DFT results

NiAs-type SnCu (space group P63/mmc), -1% biaxial strain in the (0001) plane by HISS (remark: without LO-TO splitting) → highest-frequency Γ mode without LO–TO splitting 229 cm⁻¹
Ir2Si (space group I4/mmm), on the lattice of Pt2Si by DFT-r2SCAN (remark: without LO-TO splitting) → highest-frequency Γ mode without LO–TO splitting 350 cm⁻¹
cubic potassium metatantalate, sheared by +3.6% between the [001] and [110] axes by DFT-r2SCAN → nearest-neighbor distance averaged over all atoms 2.153 Å, smallest first-neighbour distance of tantalum 1.995 Å, maximum first-shell bond length around tantalum 1.996 Å
HfPtNi2 (space group P4/mmm) by SevenNet-0 (machine-learned potential) → mean atomic volume 14.2 Å^3/atom
sodium yttrium oxide (space group P6₃/mmc), +2% uniaxial strain parallel to [112̄0] by DFT (LDA) → mean atomic volume 13.5 Å^3/atom; vs experiment: unstrained NaYO2 (C2/c): volume = 13.62 Å³/atom (diffraction)
H2 Hf1 Se1 (space group Pmn2₁), +2% strain along [100], no Poisson relaxation by DFT-PBEsol (remark: doubtful: the gap is so narrow that the bands may be crossed or inverted) → theoretical minimum direct band gap 0.330 eV
A15 Mo₃Ir, -1% uniaxial strain parallel to [111] by HSE12 → lowest zone-centre optic mode frequency (negative when imaginary) 70.45 cm⁻¹
Ca2AuPd (space group P4/mmm) by DFT-PBEsol → mean atomic volume 21.9 Å^3/atom
layered LiRhO₂ by DFT-PBEsol → mean atomic volume 9.3 Å^3/atom
Al1 Co1 Hf1 Ru1 (space group F4̄3m) by DFT-PBEsol → B_0 205 GPa
ScAuAg (space group I4mm), +1% uniaxial strain along [110] by r2SCAN+SOC → mean atomic volume 18.4 Å^3/atom
NaLiCu2S2 (space group Imm2) by DFT-r2SCAN → direction-averaged hole mass m_h (harmonic mean) 0.330 m0, maximum zone-centre vibrational frequency of the computational cell 352.4 cm⁻¹, mixing enthalpy with respect to P63/mmc NaCuS and P63/mmc LiCuS 14.41 meV/atom
Mo2 Nb1 O6 Ti1 (space group R3) by DFT-r2SCAN → formation energy -2.28 eV atom⁻¹
Cl8 Hf1 Th1 (space group I4̄m2), ε_biax = +1% in the (110) plane by DFT-r2SCAN → static dielectric constant ε_0 15.4
Al1 Cu1 Ni1 Ta1 (space group F4̄3m) by PET-OMAD-S (machine-learned potential) (remark: without LO-TO splitting) → highest-frequency Γ mode without LO–TO splitting 286 cm⁻¹
HfTiSb (space group P4/nmm) by DFT-r2SCAN → a-axis length 3.918 Å, c 7.846 Å, ρ 9.601 g cm⁻³, nearest-neighbor distance averaged over all atoms 2.829 Å